DFT results

With DFT (r2SCAN), we obtain for MgCdZnO3 [P3m1] ((0001) biaxial strain, ε = -0.5%) (remark: without LO-TO splitting) a highest zone-center phonon of 638 cm-1. Calculations on ZrNbO4 [P4/mmm] with DFT-LDA yield a density of states within about 0.2 eV of the Fermi level of 0.744 states/eV per atom. With SevenNet-0 (machine-learned potential), we obtain for ReSTe [F-43m] a lowest optical phonon at the zone centre (negative if imaginary) of 59.53 cm⁻¹. Calculations on NaAgS [I4/mmm] with DFT (PBE) yield a lowest optical phonon at the zone centre (negative if imaginary) of 15.48 cm⁻¹. Calculations on InAlGa2As2P2 [Pm] with DFT (PBEsol) yield a density of 4.516 g/cm³, a mean distance to the nearest neighbour of 2.415 Å, a lattice constant a of 6.571 Å, a lattice constant b of 3.980 Å, a lattice constant c of 6.931 Å and a β of the conventional cell of 90.13 °. With DFT-LDA, we obtain for ordered SnS1.5Te0.5 [P3m1] a density of states within about 0.2 eV of the Fermi level of 0.387 states/eV per atom. With DFT (PBEsol), we obtain for a two-dimensional structure of Ge2Sc2S5 an electron affinity of 5.10 eV. With RPBE, we obtain for MoAl4 [Immm] a density of states within about 0.2 eV of the Fermi level of 0.455 states/eV per atom, a spin polarisation near the Fermi level of -2.72 % and a largest spin moment on one atom of 0.392 μB. Calculations on Sc2AsPO8 [I-4m2] ((001) biaxial strain, ε = +0.75%) with DFT (r2SCAN) yield a hole mass (harmonic mean over directions) of 3.236 m_e, an energy relative to the unstrained cell of 0.769 meV/atom and a mean in-plane stress, positive in tension of 1.891 GPa. Calculations on SnSi2 [P3m1] with DFT (r2SCAN) yield a computed band gap of 0.32 eV. Calculations on Al3P2As [I-4m2] with GFN1-xTB (tight binding) yield a shear modulus (Hill average) of 34.81 GPa, a Young's modulus (Hill average) of 89.42 GPa, an elastic constant C11 of 123.9 GPa, an elastic constant C12 of 29.94 GPa, an elastic constant C13 of 53.88 GPa and an elastic constant C33 of 98.94 GPa. Calculations on Sc2Ge2Te5 [P-3m1] with DFT-LDA yield a formation energy of -0.68 eV/atom. Calculations on Cd2MgPb [P6_3/mmc] with DFT (PBE) (remark: doubtful: the k-mesh, or the interpolation on it, may be too coarse) yield a density of states within about 0.2 eV of the Fermi level of 0.325 states/eV per atom. Calculations on rhombohedral elemental antimony [R-3m] ((11-20) biaxial strain, ε = +0.75%) with PET-MAD-S 1.6 (machine-learned potential) yield a volume of 32.0 Å³/atom. Measurements on unstrained Sb (R-3m) find a volume of 29.99 Å³/atom (78 K, diffraction). Calculations on a two-dimensional structure of aluminium antimonide with DFT (PBE) yield an ionization potential of 4.99 eV. Calculations on wurtzite indium monoantimonide with BLYP yield a bulk modulus of 29 GPa. Experimentally, InSb (zincblende, F-43m) has a bulk modulus of 47 GPa. With DFT (PBEsol), we obtain for Ni2InBi [P4mm] (remark: without LO-TO splitting) a highest zone-center phonon of 212 cm-1. With DFT (PBE), we obtain for Ga4As3N [P-43m] (remark: doubtful) a density of states within about 0.2 eV of the Fermi level of 0.092 states/eV per atom. With PET-MAD-S 1.6+D3(BJ) (machine-learned potential), we obtain for InGa3Se3S [P3m1] a bulk modulus of 34 GPa. With revPBE, we obtain for Pb2TiSnO6 [Pmm2] ((100) biaxial strain, ε = +0.75%) an electron effective mass of 0.58 m_e. With DFT (PBE), we obtain for FeCoF4 [Cmmm] a lattice constant a of 6.690 Å, a lattice constant b of 6.787 Å, a lattice constant c of 3.243 Å, a density of 4.302 g/cm³, a mean distance to the nearest neighbour of 2.024 Å and a shortest distance from Fe to its first shell of neighbours of 2.008 Å. With DFT (PBEsol), we obtain for CdAlGaS4 [I-4] ((110) biaxial strain, ε = -2%) a computed smallest direct gap of 2.290 eV. With DFT (PBEsol), we obtain for Ti2TaW3 [P3m1] ((0001) biaxial strain, ε = +1.6%) a volume of 16.3 Å³/atom. Calculations on Ba2ZrTiO6 [Amm2] with MACE-MPA-0 (machine-learned potential) yield a formation energy of -3.30 eV/atom. With DFT (PBE), we obtain for Zr2NbV2Re [C2/m] a formation energy of -0.17 eV/atom. With DFT (PBEsol), we obtain for a sheet of Hf2ZrS4Se2 (+0.8% uniaxial strain along a shortest lattice vector) an electron affinity of 5.15 eV. Calculations on HfWO5 [Pmma] (at 10 GPa) with PET-MAD-S 1.6 (machine-learned potential) yield a volume of 12.0 Å³/atom. With PET-OMat-S (machine-learned potential), we obtain for ordered Ge0.375Si0.625 [P3m1] ([1-100]–[11-20] shear strain: +1.8%) an energy relative to the unstrained cell of 1.081 meV/atom and a shear stress of 0.926 GPa. With DFT (PBEsol), we obtain for PtIr2Al6 [Pmmm] a volume of 17.0 Å³/atom. With DFT (PBEsol), we obtain for Ag5CuSn2 [Pmm2] ((001) biaxial strain, ε = +1.5%) a longest distance from Ag to its first shell of neighbours of 3.046 Å and a strain normal to the (001) plane of -1.597 %. With hybrid DFT (HSE06), we obtain for a two-dimensional structure of gallium monophosphide a computed band gap of 2.24 eV. Calculations on ordered Hf0.5Zr0.5Si [Pmc2_1] with DFT (PBEsol) yield a density of states within about 0.2 eV of the Fermi level of 0.251 states/eV per atom.